Calculated properties

formula  space group  system  functional  result  measured
ordered W$_{0.5}$Mo$_{0.5}$Se$_{2}$  P$\bar{6}$m2  (0001) plane strained biaxially by +1.6%, remaining dimensions unchanged  TASK  CBM effective mass 0.76 m_e  -
BaIK$_{3}$Se$_{2}$  P4/mmm  -  rev-vdW-DF2  mean atomic volume 43.6 Å^3/atom  -
nevskite (bismuth monoselenide)  -  under biaxial strain of +1.5% in the (0001) plane  DFT (LDA)  mean atomic volume 28.6 Å^3/atom  unstrained BiSe (Fm-3m): volume = 26.87 Å³/atom (diffraction)
Mn$_{2}$P$_{2}$S$_{3}$Se$_{3}$  Cm  -  rev-vdW-DF2  formation enthalpy -0.34 eV/atom  -
ordered Sn$_{0.125}$Ge$_{0.75}$Si$_{0.125}$  Cm  under biaxial strain of +3% in the (001) plane  DFT-PBEsol  near-Fermi-level density of states (DOS, window half-width ≈ 0.2 eV) 0.065 states/eV per atom; strain energy per atom 16.13 meV per atom; mean in-plane stress σ$_{∥}$ (positive = tensile) 3.467 GPa  -
AlN  Fm-3m  -  HSEsol  computed VBM–CBM gap 6.04 eV  AlN (adamantine, P63mc): band gap = 6.2 eV (300 K)
NbMoSe4  P21/m  -  PBE+D3(BJ)  mean atomic volume 20.6 Å^3/atom  -
HgS$_{2}$Te$_{2}$Zn$_{3}$  P3m1  -  Stillinger-Weber (force field)  mean atomic volume 25.1 Å^3/atom  -
FeO$_{2}$Zn  P4/mmm  -  rev-vdW-DF2  ρ$_{calc}$ 6.252 g/cm^3; mean nearest-neighbour distance 2.011 angstrom; a 3.786 angstrom; c-axis length 2.839 angstrom; mean distance between the iron site and the 4 closest atoms 1.893 angstrom  -
rhombohedral LaAlO3  R-3c  +1.6% biaxial strain in the (0001) plane, other dimensions held  optB88-vdW  CBM effective mass 1.11 m_e  -
Hf$_{3}$O$_{8}$Sn  P$\bar{4}$m2  -  r2SCAN+rVV10  computed smallest valence-to-conduction band gap at the same k-point 2.965 eV  -
ordered ZnS$_{0.8}$Se$_{0.2}$  I$\bar{4}$m2  (001) plane strained biaxially by +2.4%, remaining dimensions unchanged  DFT-r2SCAN  mean nearest-neighbour distance 2.387 angstrom; shortest Se nearest-neighbour distance 2.463 angstrom; longest Se–X distance (X = first-shell neighbor) 2.463 angstrom  -
SiAsCl  Ima2  at 1.5 GPa  HSE06@PBE  computed VBM–CBM gap 1.41 eV  -
Al$_{2}$As$_{3}$GaInSb  Cm  ordered Cm structure with 54% unlike-atom pairs  PET-MAD-S 1.6 (machine-learned potential)  mean atomic volume 25.8 Å^3/atom  -
sodium tellurate (Na$_{2}$TeO$_{4}$)  Fddd  -  PBE0@PBE  computed VBM–CBM gap 4.79 eV  -
ordered W$_{0.5}$Mo$_{0.5}$N  P6$_{3}$/mmc  under biaxial strain of +1.6% in the (0001) plane  DFT-PBE  computed VBM–CBM gap 0.00 eV  -
Fe5Co2Pd2Ni  Amm2  +1% uniaxial strain along [100]  DFT-PBEsol  longest Co–X distance (X = first-shell neighbor) 2.848 angstrom; strain averaged over the two transverse directions -0.356 %  -
Ge4Si  Imma  -3% biaxial strain in the (010) plane, other dimensions held  Tersoff (force field)  strain energy per atom 26.83 meV per atom; mean in-plane stress σ$_{∥}$ (positive = tensile) -6.935 GPa  -
Cd$_{3}$Hg$_{2}$Te$_{7}$Zn$_{2}$  R3m  (0001) plane strained biaxially by +2.25%, remaining dimensions unchanged  DFT-PBE  mean nearest-neighbour distance 2.830 angstrom; shortest Zn nearest-neighbour distance 2.694 angstrom; longest Zn–X distance (X = first-shell neighbor) 2.826 angstrom  -
CdMg$_{6}$O$_{7}$  R$\bar{3}$m  -  DFT-PBEsol  computed smallest valence-to-conduction band gap at the same k-point 2.562 eV  -
MgO$_{8}$Sc$_{4}$Zn  F$\bar{4}$3m  -  DFT-PBE  CBM effective mass 0.58 m_e  -
LaRu$_{3}$Si$_{2}$  P6/mmm  -  DFT-PBE  formation enthalpy -0.60 eV/atom  -
In3SSeTe  Cm  at 3 GPa  r2SCAN+D3(BJ)  computed smallest valence-to-conduction band gap at the same k-point 0.725 eV  -
CuGaOTe  P3m1  pressurized to 4.5 GPa  SCAN  computed VBM–CBM gap 0.00 eV  -
B$_{3}$Cd$_{4}$O$_{10}$Sb  Cm  -  DFT (LDA)  CBM effective mass 0.86 m_e  -
Al$_{2}$As$_{3}$Bi$_{2}$I$_{3}$  -  isolated sheet  DFT-HSE06  computed smallest valence-to-conduction band gap at the same k-point 1.466 eV  -
ClHg$_{2}$P  P3m1  -  DFT (LDA)  mean atomic volume 26.7 Å^3/atom  -
V5Sb3P  P63/mcm  -  DFT-PBE  net spin moment 0.33 μB per atom  -
CoSiV  F$\bar{4}$3m  under biaxial strain of +1% in the (001) plane  PET-OMat-S (machine-learned potential)  strain energy per atom 2.658 meV per atom; mean in-plane stress σ$_{∥}$ (positive = tensile) 3.242 GPa  -
Ag6STeI2  C2  -2.25% uniaxial strain along [001]  PBE0@PBE  computed VBM–CBM gap 1.93 eV  -
Mo2GaC MAX phase  P63/mmc  -0.8% uniaxial strain along [1-100]  PET-OMat-S (machine-learned potential)  mean atomic volume 13.4 Å^3/atom  -
1:2 ordered perovskite barium magnesium niobate  -  -  DFT-PBE  lowest optical phonon frequency at Γ (imaginary shown as negative) 90.03 cm^-1  -